First-principles data

Crystal, Space group, measured, Functional, Volume [A^3/atom]
As4Te4, P21/c, -, DFT (r2SCAN), 32.6
Tl4SnS3, P21/c, Tl4SnS3 (P4/ncc): volume = 27.26 Å³/atom (diffraction), r2SCAN+rVV10, 27.5
CaIrAl2, "Cmcm, #63", -, DFT (r2SCAN), 20.1
AlWO5, P-421m, -, r2SCAN+rVV10, 11.2
Ti3Mo, "Immm, #71", -, DFT (PBEsol), 16.1
Ga2GeSb, "Cm, #8", -, r2SCAN+rVV10, 25.1
Be2PCl, "I-42d, #122", -, DFT (r2SCAN), 16.1
Hf2MoO7, "P21/c, #14", -, r2SCAN+rVV10, 11.7
Zr2PtSb4, "P21/m, #11", -, r2SCAN+rVV10, 22.7
Cu4WO5, "P42nm, #102", -, DFT (r2SCAN), 13.0
W9Si, "P4/mbm, #127", -, DFT (r2SCAN), 15.7
AlSn2Bi, "P3m1, #156", -, r2SCAN+rVV10, 33.5